F3HgNa (R3c), neutral Na monovacancy (V_Na), supercell of 40 atoms
functional: r2SCAN+D4
remark: doubtful: a missing or small moment may come from starting with too little spin, or none
computed width of the largest electronic gap close to EF: 1.979 eV

Zn6S3Se2Te (Cm)
functional: r2SCAN0+SOC
computed width of the largest electronic gap close to EF: 2.845 eV
computed energy gap between occupied and unoccupied states: 2.845 eV

As3Ga4P (Pm)
functional: evGW0@PBEsol
computed width of the largest electronic gap close to EF: 1.532 eV
computed energy gap between occupied and unoccupied states: 1.532 eV
experiment: As3Ga4P (alloy, F-43m): band gap = 1.72 eV (film, photoluminescence)

Ta2O5 (Cmcm)
functional: TPSSh
computed width of the largest electronic gap close to EF: 4.094 eV
computed energy gap between occupied and unoccupied states: 4.094 eV
experiment: Ta2O5 (phase not stated): band gap = 3.9 eV

tetragonal lanthanum vanadate (I4_1/amd), Pd dopant on a vanadium site (Pd_V), 1/6 substitution
functional: hybrid DFT (HSE06)
remark: doubtful
computed width of the largest electronic gap close to EF: 2.112 eV
experiment: LaVO4 (P21/c): optical gap = 3.4 eV (roughly, from a Tauc plot that assumes an indirect gap, at room temperature, by diffuse reflectance, on a polycrystal)

LaO6Y3 (R3), neutral Li in an interstitial position (Li_i), supercell of 30 atoms
functional: r2SCAN+D3(BJ)-ATM
computed width of the largest electronic gap close to EF: 3.771 eV
computed energy gap between occupied and unoccupied states: 0.907 eV

hexagonal Ga2S3 (P61), C substituting for S (site 3 of 3), 1 in 18
functional: DFT (r2SCAN)
computed width of the largest electronic gap close to EF: 1.956 eV
computed energy gap between occupied and unoccupied states: 1.956 eV
experiment: undoped Ga2S3 (Cc): band gap = 2.8 eV

Cd4S4SeZn (Imm2), Hg dopant on a Cd site (Hg_Cd) (site 4 of 4), 1/12 substitution
functional: HSE12s
computed width of the largest electronic gap close to EF: 1.944 eV
computed energy gap between occupied and unoccupied states: 1.944 eV

Al2In4P5Sb (P1), neutral In monovacancy (V_In) (site 3 of 4), supercell of 48 atoms
functional: hybrid DFT (HSE06)
computed width of the largest electronic gap close to EF: 1.293 eV
computed energy gap between occupied and unoccupied states: 0.000 eV

TaNO (C2/m), Na substituting for Ta (next to 4 N and 2 O), 1 in 16
functional: hybrid DFT (HSE06)
computed width of the largest electronic gap close to EF: 2.451 eV
computed energy gap between occupied and unoccupied states: 2.451 eV
experiment: undoped TaNO (C2/m): band gap = 2.03 eV (powder, optical)

Al3InN4 (Pm)
functional: DFT (r2SCAN)
computed width of the largest electronic gap close to EF: 2.677 eV
computed energy gap between occupied and unoccupied states: 2.677 eV

potassium manganese chloride (KMnCl3) (P2_1/m), neutral F in an interstitial position (F_i), supercell of 30 atoms
functional: DFT-PBEsol
remark: not the ground state
computed width of the largest electronic gap close to EF: 1.321 eV
computed energy gap between occupied and unoccupied states: 0.000 eV

4H-silicon carbide, Ag dopant on a Si site (Ag_Si) (site 1 of 2), 1/16 substitution
functional: TASK
remark: doubtful: the moment doesn't fit the electron count, so bands are partly filled on this k-mesh
computed width of the largest electronic gap close to EF: 1.069 eV
computed energy gap between occupied and unoccupied states: 0.000 eV
experiment: undoped SiC (4H, P63mc): band gap = 3.26 eV (300 K)

AlIn4PSb4 (Cm)
functional: hybrid DFT (HSE06)
computed width of the largest electronic gap close to EF: 0.620 eV
computed energy gap between occupied and unoccupied states: 0.620 eV

lithium niobite (LiNbO2), Ta dopant on a Li site (Ta_Li), 1/8 substitution
functional: optB86b-vdW
computed width of the largest electronic gap close to EF: 1.109 eV
computed energy gap between occupied and unoccupied states: 0.000 eV

Cd5CuSTe6Zn (P1), close dopant pair
functional: hybrid DFT (HSE06)
computed width of the largest electronic gap close to EF: 1.296 eV
computed energy gap between occupied and unoccupied states: 0.000 eV

celestine (strontium sulfate)
functional: r2SCAN0
computed width of the largest electronic gap close to EF: 9.463 eV
computed energy gap between occupied and unoccupied states: 9.463 eV

BeCu2Br4 (I-42m)
functional: hybrid DFT (HSE06)
computed width of the largest electronic gap close to EF: 3.615 eV
computed energy gap between occupied and unoccupied states: 3.615 eV

HgIn2Se2Te2 (C2), Al substituting for In (site 1 of 2), 1 in 10
functional: HSE12s
computed width of the largest electronic gap close to EF: 1.344 eV
computed energy gap between occupied and unoccupied states: 1.344 eV

Cd2STe (R3m), neutral S monovacancy (V_S) (site 3 of 4), supercell of 48 atoms
functional: r2SCAN0
computed width of the largest electronic gap close to EF: 1.540 eV
computed energy gap between occupied and unoccupied states: 1.540 eV

HfSnO4 (I-4m2), neutral O vacancy (next to 1 Hf and 2 Sn), 30-atom cell
functional: SCAN
computed width of the largest electronic gap close to EF: 2.118 eV
computed energy gap between occupied and unoccupied states: 2.118 eV

Mn2Cl2BrI (Cm), neutral Cl vacancy (site 1 of 2), 24-atom cell
functional: DFT (r2SCAN)
remark: doubtful: the cell, or its vacuum, may be too small for this result
computed width of the largest electronic gap close to EF: 1.522 eV
computed energy gap between occupied and unoccupied states: 0.505 eV

GeNa2PbSe4 (Cm)
functional: TPSS
computed width of the largest electronic gap close to EF: 1.512 eV
computed energy gap between occupied and unoccupied states: 1.512 eV

MgAl2Se4 (P-42m), Ga substituting for Al, 1 in 8
functional: DFT-PBEsol
computed width of the largest electronic gap close to EF: 1.867 eV
computed energy gap between occupied and unoccupied states: 1.867 eV

CdO2Sn (Pm), neutral O monovacancy (V_O) (site 2 of 6), supercell of 24 atoms
functional: DFT (r2SCAN)
computed width of the largest electronic gap close to EF: 0.303 eV
computed energy gap between occupied and unoccupied states: 0.303 eV

MnGeO3 (C2/c)
functional: r2SCAN+rVV10
remark: not the ground state
computed width of the largest electronic gap close to EF: 0.706 eV
computed energy gap between occupied and unoccupied states: 0.706 eV

Mg2O4Pd (Imma), Ca dopant on a Mg site (Ca_Mg) (6-fold site), 1/16 substitution
functional: hybrid DFT (HSE06)
computed width of the largest electronic gap close to EF: 2.339 eV
computed energy gap between occupied and unoccupied states: 2.339 eV

Ca4Hf4O11 (Pm), Y substituting for Hf (6-fold site), 1 in 8
functional: hybrid DFT (HSE06)
computed width of the largest electronic gap close to EF: 2.860 eV
computed energy gap between occupied and unoccupied states: 1.297 eV
net spin magnetic moment per cell: 1 μB
largest on-site spin moment: 0.031 μB

Ge2O3, two-dimensional structure
functional: hybrid DFT (HSE06)
computed width of the largest electronic gap close to EF: 5.009 eV
computed energy gap between occupied and unoccupied states: 5.009 eV

rhombohedral Bi2Te3 (R-3m), Se substituting for Te (6-fold site), 1 in 21
functional: rMS-RPBEl
computed width of the largest electronic gap close to EF: 0.432 eV
computed energy gap between occupied and unoccupied states: 0.432 eV
experiment: undoped Bi2Te3 (rhombohedral tetradymite, R-3m): band gap = 0.17 eV

NO2SrTa (Pm), neutral Ta monovacancy (V_Ta) (next to 3 N and 3 O), supercell of 30 atoms
functional: DD-RSH-CAM
computed width of the largest electronic gap close to EF: 1.887 eV
computed energy gap between occupied and unoccupied states: 1.887 eV
net spin magnetic moment per cell: 1 μB
largest on-site spin moment: 0.369 μB
experiment: undoped NO2SrTa (alloy, I4/mcm): band gap = 2.16 eV (diffuse reflectance)

Au2Te4ThTl2 (C2/m), Pb dopant on a Tl site (Pb_Tl), 1/8 substitution
functional: hybrid DFT (HSE06)
computed width of the largest electronic gap close to EF: 0.695 eV
computed energy gap between occupied and unoccupied states: 0.000 eV